Computed values

With HSE06+D3(BJ), we obtain for MgAl2S4 [R-3m] a calculated band gap of 3.0 eV. Experimentally, MgAl2S4 (Pnma) has an optical gap of 4.33 eV (at 13 K, by optical absorption, on a single crystal).
Calculations on Cd2Zn3STe4 [R3m] with GGA-PBEsol yield a calculated band gap of 0.1 eV.
Calculations on Zn4SSeTe2 [P3m1] with DD-r2SCANH yield a calculated band gap of 1.7 eV.
Calculations on smithsonite (ZnCO3) [R-3c] (-2% biaxial strain parallel to (11-20)) with PBEsol+U yield a calculated band gap of 4.1 eV.